Calculated properties

Li2RuCuAs2 [P4/nmm, tetragonal] by r2SCAN+rVV10 -> average volume per atom 15.8 Å³ per atom
CsLuMo2O8 [P-3m1, trigonal] by HSE -> average volume per atom 21.5 Å³ per atom
EuMgTcH6 [F-43m, cubic] by r²SCAN -> average volume per atom 9.8 Å³ per atom
ScHfW2B6 [Amm2, orthorhombic] by r²SCAN -> average volume per atom 10.0 Å³ per atom
LiLuGeO4 [Imma, orthorhombic] by r²SCAN -> average volume per atom 11.4 Å³ per atom
KIrO3 [Cmcm, orthorhombic] by r²SCAN -> average volume per atom 12.9 Å³ per atom
beta-beryllium nitride by GGA-PBE -> average volume per atom 6.9 Å³ per atom [measured: Be3N2 (Ia-3): volume 6.75 Å³/atom (diffraction)]
Na2AuH3 [I-4m2, tetragonal] by r²SCAN -> average volume per atom 14.1 Å³ per atom